Calculated properties

crystal, space group, functional, a [Å], length of lattice vector b [Å], cell length c [Å], density [g/cm^3], mean NN distance [Å], min. internuclear distance [Å], measured
Li2BaSi, "Pmmn, #59", GGA-PBE, 4.667, 6.679, 6.391, 2.989, 2.870, 2.674, "a = 4.682, b = 6.74 Å (single crystal, X-ray diffraction, on the paper's own axes), density = 2.95 g/cm³ (experimental)"